Computed values

Compound  Symmetry  Case  observed  Theory  Remark  Result
ordered Zr0.75Ti0.25NiGe  P-43m, cubic  -  -  r2SCAN+rVV10  -  V/N 16.1 Å³/atom
(10-11) GdGa2 surface  P6/mmm, hexagonal  10.8-Å-thick slab  -  HSEsol  doubtful: it includes the strain energy of another functional's geometry  γ_surf 1.22 J/m²
arsenic telluride  P-1, triclinic  Si incorporated on the As sublattice, substituted fraction x = 1/14  -  r2SCAN+D3(BJ)  doubtful  energy of substitution 0.29 eV
MgZrPtAg  F-43m, cubic  Ta incorporated on the Zr sublattice, substituted fraction x = 1/8  -  PBEsol  -  energy of substitution 1.31 eV
Sr2ZrGeO6  Fm-3m, cubic  Sn incorporated on the Ge sublattice, substituted fraction x = 1/4  -  r2SCAN  doubtful  energy of substitution 0.78 eV
alpha-AgGaO2  R-3m  Pd substituting for Ga, 1 in 7  undoped AgGaO2 (R-3m): optical gap = 2.38 eV (optical onset)  HSE06  doubtful  theoretical largest gap near EF 1.173 eV
Ga2B4As3Sb3  P3m1, trigonal  Si incorporated on the B sublattice (site 3 of 4), substituted fraction x = 1/12  -  r2SCAN  -  unit cell dimension a 3.800 angstrom; c-axis length 18.65 angstrom; average nearest-neighbor distance at the 4-coordinate dopant site 2.541 angstrom; relative change in volume per atom 2.694 %
ordered Ta0.2Nb0.8Ru  P4/m, tetragonal  -  -  HSE06  -  DOS near EF (about ±0.2 eV) 0.460 states/eV per atom
silver indium telluride  I-42d, tetragonal  Fe incorporated on the In sublattice, substituted fraction x = 1/10  undoped AgInTe2 (chalcopyrite, I-42d): band gap = 0.96 eV  DD-r2SCANH  -  theoretical largest gap near EF 1.197 eV; theoretical gap between the highest occupied and lowest unoccupied levels 1.197 eV; total spin magnetic moment of the cell 5 μB; largest on-site spin moment 3.724 μB
Ca2Ir4Ga3Sn  P-4m2, tetragonal  neutral Ir-site vacancy (site 1 of 3), 30-atom host supercell, chemical potentials taken from the elemental phases  -  r2SCAN+SOC  doubtful: it includes the strain energy of another functional's geometry  formation enthalpy 1.09 eV
(010) Y3GeTe2 surface  C2/m, monoclinic  12.7-Å-thick slab  -  HSE06  -  work function 3.32 eV
Y3Zr3TaN8  R-3m, rhombohedral  Nb incorporated on the Zr sublattice, substituted fraction x = 1/12  -  PBEsol  doubtful  energy of substitution 1.33 eV
(11-20) SrIn2P2 surface  R-3m, rhombohedral  6.1-Å-thick slab  -  HSEsol  -  EA 3.61 eV
Y2ScGa2  P4/mbm  neutral Sc vacancy, 30-atom cell, from the pure elements  -  r2SCAN+SOC  -  formation enthalpy 2.25 eV
Pb7S2Se2Te3  C2/m, monoclinic  neutral Te on the Se site, 42 atoms per supercell  -  LDA  -  theoretical largest gap near EF 0.369 eV; theoretical gap between the highest occupied and lowest unoccupied levels 0.369 eV
Pt2Ni  I41/amd  (001) surface, 5.7 Å film  -  PBEsol  -  theoretical electronic band gap 0.00 eV